r2SCAN run on CuLaMg2P3 in #194 finished: density = 3.674 g/cm³, mean distance to the nearest neighbour = 2.556 Å, lattice constant a = 4.054 Å, lattice constant c = 21.85 Å, mean distance from the Cu site to its 3 nearest neighbours = 2.341 Å
r2SCAN run on AuBi4In3 in #121 finished: density = 7.732 g/cm³, mean distance to the nearest neighbour = 2.826 Å, lattice constant a = 6.566 Å, lattice constant c = 13.72 Å, mean distance from the Bi site to its 4 nearest neighbours = 2.888 Å
r2SCAN run on Al7Pd5 in #107 finished: density = 6.019 g/cm³, mean distance to the nearest neighbour = 2.509 Å, lattice constant a = 8.174 Å, lattice constant c = 5.953 Å, mean distance from the Al site to its first shell of neighbours = 2.669 Å
r2SCAN run on ordered Hf0.25Zr0.75B in #8 finished: density = 7.675 g/cm³, mean distance to the nearest neighbour = 2.219 Å, lattice constant a = 7.092 Å, lattice constant b = 6.491 Å, lattice constant c = 4.983 Å, β of the conventional cell = 110.8 °
r2SCAN run on BeCdTe4Zn2 in #160 finished: density = 5.520 g/cm³, mean distance to the nearest neighbour = 2.599 Å, lattice constant a = 4.312 Å, lattice constant c = 42.74 Å, mean distance from the Be site to its 4 nearest neighbours = 2.554 Å
r2SCAN run on ordered Ru3Zn2Si0.5Ge0.5 in #12 finished: density = 10.12 g/cm³, mean distance to the nearest neighbour = 2.514 Å, lattice constant a = 8.452 Å, lattice constant b = 5.909 Å, lattice constant c = 6.703 Å, β of the conventional cell = 108.3 °
r2SCAN run on Rb4Na2AsP in P-6m2 finished: density = 2.936 g/cm³, mean distance to the nearest neighbour = 3.344 Å, lattice constant a = 5.364 Å, lattice constant c = 11.21 Å, mean distance from the Rb site to its 11 nearest neighbours = 3.634 Å
PBEsol run on Cr2Tl in #139 finished: density = 11.67 g/cm³, mean distance to the nearest neighbour = 2.537 Å, lattice constant a = 3.033 Å, lattice constant c = 9.544 Å, mean distance from the Tl site to its 14 nearest neighbours = 2.906 Å
r2SCAN run on As2Ga6InSb5 in #160 finished: density = 5.486 g/cm³, mean distance to the nearest neighbour = 2.582 Å, lattice constant a = 4.292 Å, lattice constant c = 73.54 Å, mean distance from the Sb site to its 4 nearest neighbours = 2.651 Å
r2SCAN run on At3Ca4P3Sr2 in #12 finished: density = 4.478 g/cm³, mean distance to the nearest neighbour = 3.039 Å, lattice constant a = 7.643 Å, lattice constant b = 13.23 Å, lattice constant c = 8.187 Å, β of the conventional cell = 108.6 °
PBEsol run on body-centered tetragonal In finished: density = 7.469 g/cm³, lattice constant a = 3.238 Å, lattice constant c = 4.870 Å, mean distance from the In site to its first shell of neighbours = 3.302 Å; vs experiment: density 7.3 g/cm³ (distorted fcc), a = 3.252, c = 4.946 Å (tetragonal, 299 K)
r2SCAN run on BiBr5ClHgRb in #1 finished: density = 4.489 g/cm³, mean distance to the nearest neighbour = 2.825 Å, lattice constant a = 7.260 Å, lattice constant b = 7.298 Å, lattice constant c = 7.430 Å, mean distance from Br to its 2 nearest neighbours = 2.851 Å
r2SCAN run on O6SnSr2Ti in #87 finished: density = 5.780 g/cm³, mean distance to the nearest neighbour = 2.099 Å, lattice constant a = 5.598 Å, lattice constant c = 8.026 Å, mean distance from Ti to its 6 nearest neighbours = 1.959 Å, mean distance from Sn to its 6 nearest neighbours = 2.048 Å
r2SCAN run on MgBePH in P3m1 finished: density = 2.245 g/cm³, mean distance to the nearest neighbour = 1.807 Å, lattice constant a = 3.572 Å, lattice constant c = 4.371 Å, mean distance from the Mg site to its 3 nearest neighbours = 2.146 Å
r²SCAN+rVV10 run on Mn3Se8V in #164 finished: density = 5.628 g/cm³, mean distance to the nearest neighbour = 2.485 Å, lattice constant a = 7.088 Å, lattice constant c = 5.748 Å, mean distance from Mn to its 6 nearest neighbours = 2.485 Å, mean distance from V to its 6 nearest neighbours = 2.499 Å
rVV10 run on GaGe2SbSe5 in #160 finished: density = 5.308 g/cm³, mean distance to the nearest neighbour = 2.715 Å, lattice constant a = 3.967 Å, lattice constant c = 50.37 Å, mean distance from the Ga site to its 6 nearest neighbours = 2.767 Å
r2SCAN run on CaF2 in #62 finished: density = 3.504 g/cm³, mean distance to the nearest neighbour = 2.317 Å, lattice constant a = 5.937 Å, lattice constant b = 3.564 Å, lattice constant c = 6.995 Å, shortest distance from Ca to another atom = 2.291 Å; vs experiment: a = 6.018, b = 3.614, c = 7.023 Å (single crystal, single-crystal X-ray diffraction, on the paper's own axes); CaF2 (cubic, Fm-3m): density 3.18 g/cm³ (293 K)
PBEsol run on CaFeMnP2 in I-4m2 finished: density = 5.007 g/cm³, mean distance to the nearest neighbour = 2.356 Å, lattice constant a = 3.825 Å, lattice constant c = 9.649 Å, mean distance from the Fe site to its 4 nearest neighbours = 2.190 Å
HSE06 run on PbZn3Te2Se2 in Cmm2 finished: density = 5.915 g/cm³, mean distance to the nearest neighbour = 2.584 Å, lattice constant a = 8.356 Å, lattice constant b = 9.625 Å, lattice constant c = 5.699 Å, mean distance from Te to its 3 nearest neighbours = 2.729 Å
r2SCAN run on LaO9Ru3Sr2 in #164 finished: density = 6.848 g/cm³, mean distance to the nearest neighbour = 2.129 Å, lattice constant a = 5.589 Å, lattice constant c = 6.825 Å, mean distance from Ru to its 6 nearest neighbours = 1.975 Å
r2SCAN run on AuHfMgZn in #216 finished: density = 10.88 g/cm³, mean distance to the nearest neighbour = 2.846 Å, lattice constant a = 6.573 Å, mean distance from the Hf site to its 8 nearest neighbours = 2.846 Å
r2SCAN run on InNi2Sn in #123 finished: density = 9.523 g/cm³, mean distance to the nearest neighbour = 2.709 Å, lattice constant a = 4.421 Å, lattice constant c = 3.131 Å, mean distance from the In site to its 13 nearest neighbours = 2.870 Å
r²SCAN+rVV10 run on Se2Te2VW in #187 finished: density = 7.762 g/cm³, mean distance to the nearest neighbour = 2.613 Å, lattice constant a = 3.428 Å, lattice constant c = 13.62 Å, mean distance from the V site to its 6 nearest neighbours = 2.666 Å
r2SCAN run on AuCuY2 in #225 finished: density = 8.257 g/cm³, mean distance to the nearest neighbour = 3.059 Å, lattice constant a = 7.065 Å, mean distance from the Au site to its 8 nearest neighbours = 3.059 Å